At the DFT-PBEsol level, Ta₂B (tantalum boride) [P3̄m1] shows an elastic modulus C44 of 12.80 GPa, a direction-averaged Drude plasma frequency of 5.010 eV, a Drude plasma frequency for light polarized in the basal plane of 5.355 eV, an intraband plasma energy for polarisation parallel to the c axis of 4.238 eV, a ρ × λ (directional average) of 8.787 10⁻¹⁶ Ω m² and an in-plane ρλ product of 7.799 10⁻¹⁶ Ω m².

Measurements on Pd (Fm-3m) find a C44 of 71.7 GPa (at room temperature, on a single crystal). According to DFT-PBE, fcc Pd has an elastic modulus C44 of 69.25 GPa.

Experiment gives La (Fm-3m) a C44 of 18 GPa (fcc, single crystal, 298 K, metastable fcc phase), a Poisson's ratio of 0.28 (fcc, polycrystal, derived from measured elastic moduli) and a Debye temperature of 140 K (β, 0 K, calorimetric). Experiment gives La (P63/mmc) a longitudinal speed of sound of 2.69 km/s. Experiment gives La (α, P63/mmc) a transverse speed of sound of 1540 m/s, or 1.54 km/s. According to DFT-PBE, fcc La [Fm-3m] has an elastic modulus C44 of 20.12 GPa, a VRH Poisson's ratio of 0.246, a longitudinal acoustic velocity (polycrystalline average) of 2.686 km s⁻¹, a shear sound speed (polycrystalline) of 1.558 km s⁻¹ and a Debye temperature from elastic constants of 155.1 K.

According to PET-OMat-S (machine-learned potential), the Ni-Rh-Al compound Ni₂RhAl₃ [P4/mmm] has an elastic modulus C44 of 113.7 GPa, a VRH Poisson's ratio of 0.298, a longitudinal acoustic velocity (polycrystalline average) of 6.397 km s⁻¹, a shear sound speed (polycrystalline) of 3.429 km s⁻¹ and a Debye temperature from elastic constants of 490.4 K.

According to MACE-MPA-0 (machine-learned potential), the Ti-Mo-Co compound TiMoCo₆ [P6̄m2] has an elastic modulus C44 of 69.73 GPa, a VRH Poisson's ratio of 0.301, a longitudinal acoustic velocity (polycrystalline average) of 5.981 km s⁻¹, a shear sound speed (polycrystalline) of 3.190 km s⁻¹ and a Debye temperature from elastic constants of 468.1 K.

According to PET-OMat-S (machine-learned potential), Pt3Au2CuSn6 [P-3m1] has an elastic modulus C44 of 29.68 GPa, a VRH Poisson's ratio of 0.389, a longitudinal acoustic velocity (polycrystalline average) of 3.268 km s⁻¹, a shear sound speed (polycrystalline) of 1.396 km s⁻¹ and a Debye temperature from elastic constants of 168.9 K.

At the PET-MAD-S 1.6 (machine-learned potential) level, Li2BiNbO6 [R3] shows an elastic modulus C44 of 93.39 GPa, a VRH Poisson's ratio of 0.226, a longitudinal acoustic velocity (polycrystalline average) of 6.113 km s⁻¹, a shear sound speed (polycrystalline) of 3.639 km s⁻¹ and a Debye temperature from elastic constants of 539.6 K.

According to PET-OMat-S (machine-learned potential), TiMoGe [P-62m] has an elastic modulus C44 of 73.79 GPa, a VRH Poisson's ratio of 0.333, a longitudinal acoustic velocity (polycrystalline average) of 5.799 km s⁻¹, a shear sound speed (polycrystalline) of 2.900 km s⁻¹ and a Debye temperature from elastic constants of 385.1 K.

According to DFT-r2SCAN, TiSF2 [P4/mmm] has an elastic modulus C44 of 37.71 GPa, a VRH Poisson's ratio of 0.274, a longitudinal acoustic velocity (polycrystalline average) of 8.003 km s⁻¹, a shear sound speed (polycrystalline) of 4.467 km s⁻¹ and a Debye temperature from elastic constants of 570.4 K.

At the PET-OMat-S (machine-learned potential) level, SnGeSi14 [P-4m2] shows an elastic modulus C44 of 67.26 GPa, a VRH Poisson's ratio of 0.220, a calculated Vickers hardness (empirical relation) of 8.327 GPa, a longitudinal acoustic velocity (polycrystalline average) of 7.358 km s⁻¹, a shear sound speed (polycrystalline) of 4.409 km s⁻¹ and a Debye temperature from elastic constants of 523.2 K.

In the lab, HgS (cinnabar, P3121) shows a longitudinal speed of sound of 2.4 km/s and a transverse speed of sound of 1.27 km/s. In the lab, HgS (phase not stated) shows a Debye temperature of 152 K (calorimetric, extrapolated to 0 K). At the PET-OMat-S (machine-learned potential) level, wurtzite HgS shows an elastic modulus C44 of 14.01 GPa, a VRH Poisson's ratio of 0.356, a longitudinal acoustic velocity (polycrystalline average) of 3.163 km s⁻¹, a shear sound speed (polycrystalline) of 1.496 km s⁻¹ and a Debye temperature from elastic constants of 167.0 K.

At the SevenNet-l3i5 (machine-learned potential) level, PbCdSe₂ (lead cadmium selenide) [R3̄m] shows an elastic modulus C44 of 24.88 GPa, a VRH Poisson's ratio of 0.340, a longitudinal acoustic velocity (polycrystalline average) of 3.405 km s⁻¹, a shear sound speed (polycrystalline) of 1.678 km s⁻¹ and a Debye temperature from elastic constants of 187.8 K.